First-principles data

* Pt3Fe in P4/mmm, #123: PBE a 3.923 Å, unit-cell edge length c 3.875 Å
* MgB2Si2 in Pnnm, #58: PBEsol a 5.634 Å, lattice parameter b 7.101 Å, unit-cell edge length c 3.396 Å
* PbSnSSe in R3m, #160: PBEsol a 4.182 Å, unit-cell edge length c 20.49 Å, density 7.016 g cm⁻³, ⟨d_NN⟩ 2.921 Å, minimum nearest-neighbour distance 2.881 Å
* rhombohedral Bi in R-3m, #166, substitutional Sb dopant, doped with 12.5% antimony: r2SCAN a 4.507 Å, average bond length at the dopant site (6 nearest neighbors) 3.342 Å, atomic volume change ΔΩ/Ω_0 -1.100 %
* TiTaC2 in R-3m, #166: PBEsol a 3.096 Å, unit-cell edge length c 30.21 Å, density 10.04 g cm⁻³, ⟨d_NN⟩ 2.180 Å, minimum nearest-neighbour distance 2.160 Å
* K2NiO2 in I4/mmm, under -1% of biaxial strain in the (001) plane: PBEsol a 3.879 Å, unit-cell edge length c 12.69 Å; vs experimental value: unstrained K2NiO2 (I4/mmm): a = 3.953, c = 12.838 Å (diffraction)
* ordered NiGe0.25Si0.75 in R3, #146, Fe atom occupying a Ni lattice site (next to 1 Ge, 6 Ni and 6 Si), doped with 25% iron: r2SCAN a 6.313 Å, unit-cell edge length c 7.829 Å, average bond length at the dopant site (13 nearest neighbors) 2.569 Å, atomic volume change ΔΩ/Ω_0 -2.402 %
* SnPtS4 in P2/m, #10, As atom occupying a S lattice site (next to 1 Pt and 2 Sn), 25% arsenic, -2.25% biaxial epitaxial strain on (001), i.e. {10-10} referred to the hexagonal parent cell: PBE+D3(BJ) a 5.180 Å, lattice parameter b 3.547 Å, unit-cell edge length c 6.496 Å, average bond length at the dopant site (3 nearest neighbors) 2.703 Å, atomic volume change ΔΩ/Ω_0 2.857 %
* GaAl3N2P2 in Pm, Se substituting for P (next to 2 Al and 2 Ga), 1 in 8: PBE a 5.732 Å, lattice parameter b 3.503 Å, unit-cell edge length c 6.128 Å, average bond length at the dopant site (4 nearest neighbors) 2.482 Å, atomic volume change ΔΩ/Ω_0 1.118 %
* Ge3C in R3m, #160, Sb atom occupying a Ge lattice site (next to 3 C), substituted fraction x = 1/21: LDA a 3.616 Å, unit-cell edge length c 17.98 Å, average bond length at the dopant site (3 nearest neighbors) 2.476 Å, atomic volume change ΔΩ/Ω_0 2.044 %
* TaSnSe4 in P2/m, #10, Ga atom occupying a Sn lattice site, substituted fraction x = 1/4: PBE+D3(BJ) a 5.925 Å, lattice parameter b 3.603 Å, unit-cell edge length c 6.688 Å, average bond length at the dopant site (6 nearest neighbors) 2.638 Å, atomic volume change ΔΩ/Ω_0 -1.527 %
* ordered Ge0.125Sn0.875 in P-43m, #215: r2SCAN a 6.458 Å, density 5.570 g cm⁻³, ⟨d_NN⟩ 2.751 Å, average distance between Ge and its 4 nearest neighbours 2.704 Å
* IrPtO4 in P-42_1m, #113: PBE a 4.572 Å, unit-cell edge length c 6.392 Å
* In5PAs4 in Cm, Zn substituting for In (site 1 of 5), 20% Zn: r2SCAN a 14.00 Å, lattice parameter b 4.195 Å, unit-cell edge length c 10.37 Å, average bond length at the dopant site (4 nearest neighbors) 2.440 Å, atomic volume change ΔΩ/Ω_0 -5.131 %
* 3R-WS2 in R3m, V substituting for W, 14.3% V: PBE+D3(BJ) a 3.162 Å, unit-cell edge length c 17.74 Å, average bond length at the dopant site (6 nearest neighbors) 2.352 Å, atomic volume change ΔΩ/Ω_0 -1.743 %
* cuprite Cu2O, Zn atom occupying a Cu lattice site, substituted fraction x = 1/16: r2SCAN a 4.283 Å, average bond length at the dopant site (2 nearest neighbors) 1.960 Å, atomic volume change ΔΩ/Ω_0 1.260 %
* ordered Ta0.5Nb0.5C in P4/mmm, #123, Ti atom occupying a Ta lattice site, doped with 12.5% titanium: r2SCAN a 3.159 Å, unit-cell edge length c 4.468 Å, average bond length at the dopant site (6 nearest neighbors) 2.221 Å, atomic volume change ΔΩ/Ω_0 -0.467 %
* ordered Ge0.25Si0.75 in R-3, #148, Sb atom occupying a Ge lattice site, substituted fraction x = 1/8: PBE a 9.640 Å, unit-cell edge length c 5.840 Å, average bond length at the dopant site (4 nearest neighbors) 2.654 Å, atomic volume change ΔΩ/Ω_0 1.504 %
* TlAlBr4 in C2/m, #12: rev-vdW-DF2 a 12.24 Å, lattice parameter b 3.806 Å, unit-cell edge length c 8.222 Å, density 5.128 g cm⁻³, ⟨d_NN⟩ 2.638 Å, β (conventional cell) 111.4 deg
* La2SiO5 in P21/c, Sb substituting for Si, 1 in 4: PBEsol a 9.299 Å, lattice parameter b 7.703 Å, unit-cell edge length c 6.964 Å, average bond length at the dopant site (4 nearest neighbors) 1.971 Å, atomic volume change ΔΩ/Ω_0 3.009 %
* ordered Mg0.5Cd0.5S in R3m, #160: PBEsol a 4.065 Å, unit-cell edge length c 19.82 Å
* LaAgO2 in R-3m, #166, Ce atom occupying a La lattice site, substituted fraction x = 1/7: PBE a 3.822 Å, unit-cell edge length c 18.56 Å, average bond length at the dopant site (6 nearest neighbors) 2.388 Å, atomic volume change ΔΩ/Ω_0 -0.672 %
* Cu2HgSiSe4 in I-4, Ga substituting for Si, 1 in 4: PBE a 5.716 Å, unit-cell edge length c 11.55 Å, average bond length at the dopant site (4 nearest neighbors) 2.461 Å, atomic volume change ΔΩ/Ω_0 0.569 %
* ordered W0.5Mo0.5SSe in P-6m2, #187, Sb atom occupying a W lattice site, doped with 11.1% antimony: PBE+D3(BJ) a 3.253 Å, unit-cell edge length c 12.35 Å, average bond length at the dopant site (6 nearest neighbors) 2.578 Å, atomic volume change ΔΩ/Ω_0 1.738 %
* ordered ScGa0.5Al0.5O3 in R3, #146: r2SCAN a 5.097 Å, unit-cell edge length c 13.77 Å
* LuNi2B2C in I4/mmm, #139, Cu atom occupying a Ni lattice site, doped with 10% copper: PBE a 3.472 Å, unit-cell edge length c 10.62 Å, average bond length at the dopant site (4 nearest neighbors) 2.160 Å, atomic volume change ΔΩ/Ω_0 0.678 %
* In4CN3 in Pm-3m, #221, P atom occupying a C lattice site, substituted fraction x = 1/4: PBEsol a 4.728 Å, average bond length at the dopant site (6 nearest neighbors) 2.514 Å, atomic volume change ΔΩ/Ω_0 3.182 %
* ordered Ga0.375Al0.625N in P3m1, #156, C atom occupying a N lattice site (site 6 of 8), doped with 12.5% carbon: PBEsol a 3.139 Å, unit-cell edge length c 20.69 Å, average bond length at the dopant site (4 nearest neighbors) 2.006 Å, atomic volume change ΔΩ/Ω_0 2.141 %
* WSSe in Cm, #8: PBE+D3(BJ) a 25.59 Å, lattice parameter b 3.214 Å, unit-cell edge length c 5.562 Å
* CaNiH3 in R-3m, #166, Ti atom occupying a Ca lattice site, substituted fraction x = 1/7: PBEsol a 4.871 Å, unit-cell edge length c 5.967 Å, average bond length at the dopant site (12 nearest neighbors) 2.305 Å, atomic volume change ΔΩ/Ω_0 -3.015 %
* Cu2OSe in P-4m2, #115, H atom occupying an O lattice site, (001) biaxial strain ε_∥ = -1.6% (ordered-cell indexing), 12.5% H: PBE a 3.200 Å, unit-cell edge length c 5.951 Å, average bond length at the dopant site (4 nearest neighbors) 1.790 Å, atomic volume change ΔΩ/Ω_0 -0.277 %
* Ga2Al5As7 in P1, #1, Mg atom occupying a Ga lattice site, substituted fraction x = 1/4: PBEsol a 5.686 Å, lattice parameter b 6.979 Å, unit-cell edge length c 9.019 Å, average bond length at the dopant site (4 nearest neighbors) 2.566 Å, atomic volume change ΔΩ/Ω_0 1.105 %